According to DFT-HSE06, Pb3Tb14Se24 (C2) (remark: 4f levels left out) has a theoretical band gap of 2.48 eV. At the TASK level, Sc2TeO6 (P321) shows a theoretical band gap of 4.34 eV. At the DFT-r2SCAN level, Gd4O4Se3 (Cm) shows a theoretical band gap of 1.37 eV. In experiments on Gd4O4Se3 (C2/m), the band gap is 1.46 eV (powder, diffuse reflectance). According to PBE0, AlTa2O6 (P42/mnm) has a theoretical band gap of 2.21 eV. At the r2SCANh level, Bi12TiO20 (I23) shows a theoretical band gap of 3.57 eV. Experiment gives Bi12TiO20 (I23) a band gap of 3.1 eV (sillenite, single crystal). At the r2SCAN+rVV10 level, K6CdTe4 (P63mc) shows a theoretical band gap of 1.91 eV. Experiment gives K6CdTe4 (P63mc) a band gap of 2.51 eV (powder, optical). According to DFT-HSE06, Mg3ZnSe4 (Pmn21) has a theoretical band gap of 3.39 eV. According to DFT-r2SCAN, half-Heusler MnNiSb (F-43m) has a theoretical band gap of 0.00 eV. In the lab, it shows a band gap of 0 eV (C1_b half-Heusler, metallic, no gap).